First-principles data

We ran DFT (PBEsol) on AgRuAu2 [I-4m2] and found that its V/N is 16.1 Å³ per atom. When Fr2ZnF4 [I4/mmm] is calculated with PET-MAD-S 1.6 (machine-learned potential), the V/N is 20.2 Å³ per atom. When Cd5S2Se2Te [R3m] is calculated with DFT (r2SCAN), the V/N is 28.6 Å³ per atom. When orthorhombic MoZr2TiN4 [Pmm2, No. 25] is calculated with DFT (r2SCAN), the V/N is 10.9 Å³ per atom. When rhombohedral Ba2NH (barium hydride nitride) [R3m, No. 160] is calculated with DFT (PBEsol), the V/N is 22.8 Å³ per atom. When Ba2NH (R-3m) is measured, the volume is 23.97 Å³/atom (293 K, diffraction). When tetragonal ordered In0.4Al0.6P [I-4m2, No. 119] is calculated with DFT (r2SCAN), the V/N is 22.5 Å³ per atom. We ran MACE-MPA-0 (machine-learned potential) on cubic LiScIrAs [F-43m, No. 216] and found that its V/N is 15.2 Å³ per atom. When Ag2ZnSiSe2S2 [C2] is calculated with r²SCAN+D3(BJ)-ATM, the V/N is 22.0 Å³ per atom. When orthorhombic Ta2NiIrPt2Zn2 [C222, No. 21] (-1.6% equibiaxial strain in (001)) is calculated with DFT (PBEsol), the V/N is 14.2 Å³ per atom. When tetragonal Ti3ZnIn2 [P4/mmm, No. 123] is calculated with BEEF-vdW, the V/N is 18.2 Å³ per atom. We ran optPBE-vdW on monoclinic Ca2SnTe3 [C2/m, No. 12] and found that its V/N is 33.4 Å³ per atom. When tetragonal CrSi2 (chromium disilicide) [P4/mmm, No. 123] is calculated with DFT (PBEsol) (remark: not the ground state), the V/N is 13.3 Å³ per atom. As measured, CrSi2 (P6422) has a volume of 12.02 Å³/atom (diffraction).